SnGeSi₄ (Cm, monoclinic)
functional: MACE-MPA-0 (machine-learned potential)
lowest zone-center optical phonon frequency (negative if imaginary): 39.37 cm⁻¹

fluorite CaF₂, shear strain of +6.75% between the [001] and [110] directions
functional: r²SCAN
lowest zone-center optical phonon frequency (negative if imaginary): 229.4 cm⁻¹
mean electronic dielectric constant ε_∞: 2.193
n_∞ (orientational average): 1.481
measured: unstrained CaF2 (Fm-3m): refractive index 1.42 (at 2000 nm, 298 K); unstrained CaF2 (fluorite, Fm-3m): electronic permittivity 2.05 (300 K, FT-IR reflectivity and transmittance with Lorentz fit)

barium silicide BaSi₂ (P6/mmm, hexagonal), under 2 GPa
functional: GGA-PBEsol
lowest zone-center optical phonon frequency (negative if imaginary): -80.75 cm⁻¹

MoFeCuMg intermetallic (P4mm, tetragonal)
functional: PET-OMat-S (machine-learned potential)
lowest zone-center optical phonon frequency (negative if imaginary): 121.5 cm⁻¹